r2SCAN+rVV10 gives Ba3Pd2As3 (Cmcm) an energy of formation of -1.1 eV/atom.

DFT-r2SCAN gives K2Sn3O7 (Pnma) an energy of formation of -1.9 eV/atom.

DFT-r2SCAN gives Li12Pa3MoSe16 (P1) an energy of formation of -1.4 eV/atom.

r2SCAN+U predicts that Ba7PbW16O48 (C2/m) has an energy of formation of -2.4 eV/atom.

DFT-r2SCAN predicts that antifluorite Rh2As has an energy of formation of -0.5 eV/atom.

DFT-r2SCAN gives NaCl-type InSe an energy of formation of -0.5 eV/atom. Measurements on InSe (R3m) find a formation enthalpy of -118 kJ/mol (powder, 298 K, standard enthalpy from Barin's thermochemical tables).

DFT-r2SCAN gives Ho2Au2In (P4/mbm) an energy of formation of -0.9 eV/atom.

DFT-r2SCAN predicts that MnFe3Al4 (P4/mmm) has an energy of formation of -0.3 eV/atom.